## Cs2TiTeO6 in Fm-3m
HSE06 results
volume: 13.3 A^3/atom

## YCuGa5 in P4/mmm
HSE06 results
remark: without LO-TO splitting
top zone-centre optical mode: 220 cm-1

## ThCr2Si2-type LaCo2P2 in I4/mmm, under 6 GPa pressure
vdW-DF2 results
remark: without LO-TO splitting
top zone-centre optical mode: 354 cm-1
lab value: LaCo2P2 (I4/mmm) at ambient pressure: highest zone-centre phonon = 347.6 cm⁻¹ (single crystal, Raman)

## Y2BiO2 in I4/mmm, -1.2% biaxial strain in the (100) plane
PBEsol results
near-Fermi-level density of states (DOS, window half-width ≈ 0.2 eV): 0.120 states/eV per atom
E_strained − E_unstrained: 1.624 meV atom⁻¹
mean in-plane stress σ_∥ (positive = tensile): -1.261 GPa

## In2AlGaP3As in Cm, -1% biaxial strain in the (010) plane
PBEsol results
volume: 23.0 A^3/atom

## double perovskite Ba2MgWO6 in Fm-3m
PBEsol results
volume: 13.1 A^3/atom
lab value: volume = 13.32 Å³/atom (diffraction)

## MnAgGa in P63/mmc
r2SCAN results
minimum optical phonon frequency ω_min at the Γ point (imaginary modes negative): 50.12 cm-1

## Li10N3Br in P-6m2, ε_biax = +1% in the (0001) plane
MACE-MPA-0+D3(BJ) (machine-learned potential) results
volume: 12.5 A^3/atom

## Ag4CaSb2 in R-3m
HSE06 results
computed bandgap energy: 0.00 eV

## La3FeBi in R3m, ε_biax = +1% in the (0001) plane
r2SCAN results
computed bandgap energy: 0.00 eV

## MgAgCl3 in R-3
HSE06+BSE results
lowest direct exciton binding energy: 0.633 eV
E_opt (first bright exciton): 4.059 eV
RI at 589 nm (incl. excitons): 1.948

## Ta3In in Pm-3n, under 6 GPa pressure
HSEsol+SOC results
near-Fermi-level density of states (DOS, window half-width ≈ 0.2 eV): 1.123 states/eV per atom